{"formula": "AlB2-type CrB2", "xc": "r²SCAN", "DOS near E_F (about ±0.4 eV) [states/eV per atom]": 0.396, "electron spin polarization in an energy window around E_F [%]": 63.10, "highest spin magnetic moment among all atomic sites [μ_B]": 1.975, "experiment": "ordered moment 0.5 μB (hexagonal C32 (AlB2-type), single crystal, for Cr, neutron scattering)"}
{"formula": "CV2", "case": "(110) film, about 7 Å thick", "xc": "LDA", "vacuum work function [eV]": 2.88}
{"formula": "Mg2Cd4S3Se3", "sg": "P3m1", "case": "neutral Se vacancy (next to 3 Cd and 1 Mg), 48-atom cell", "xc": "optB86b-vdW", "calculated max. energy gap near E_F [eV]": 0.973, "calculated HOMO-LUMO energy gap ΔE_HL [eV]": 0.973}
{"formula": "tetragonal scandium rhodium copper silicide ScRhCuSi2", "sg": "I-4m2, tetragonal", "xc": "PBEsol", "bulk elastic modulus [GPa]": 152}
{"formula": "(1 1 1) cubic scandium aluminum oxide Sc6Al2O surface", "sg": "Fm-3m, cubic", "case": "15.2 Å thick film", "xc": "HSE06", "vacuum work function [eV]": 3.90}
{"formula": "gallium nitride GaN", "case": "(110) film, approximately 8 Å thick, with Al on the outermost Ga sites", "xc": "r²SCAN", "IP [eV]": 4.66}
{"formula": "orthorhombic strontium iridium indium germanide Sr2Ir4InGe3", "sg": "C222, orthorhombic", "xc": "r²SCAN", "DOS near E_F (about ±0.4 eV) [states/eV per atom]": 0.416}
{"formula": "rhombohedral intermetallic TiNb2Ru4Al", "sg": "R-3m, rhombohedral", "case": "Ti_Nb^{0}, 32-atom supercell, elemental reference states", "xc": "r²SCAN+SOC", "E_f [eV]": -1.25}
{"formula": "monoclinic strontium aluminum oxide SrAl2O4", "sg": "C2, monoclinic", "xc": "PBEsol", "mean separation ⟨d⟩ between strontium and its 5 closest neighbors [Å]": 2.572}
{"formula": "Ti2NiAl3", "sg": "P63/mmc", "case": "(10-10) surface, 13.2 Å film", "xc": "r²SCAN", "net magnetization [Bohr magnetons per atom]": 0.43}
{"formula": "trigonal potassium zirconium niobium oxide K3ZrNb2O9", "sg": "P-3m1, trigonal", "case": "Sb_Nb, 1 of 6 replaced", "xc": "r²SCAN+SOC", "DOS near E_F (about ±0.4 eV) [states/eV per atom]": 0.390}
{"formula": "triclinic KH4MnO2Cl3", "sg": "P-1, triclinic", "case": "N_O (site 2 of 2), 1 of 8 replaced", "xc": "r²SCAN50", "calculated max. energy gap near E_F [eV]": 5.812, "calculated HOMO-LUMO energy gap ΔE_HL [eV]": 5.812, "net μ_spin per cell [μ_B]": 19, "highest spin magnetic moment among all atomic sites [μ_B]": 4.516}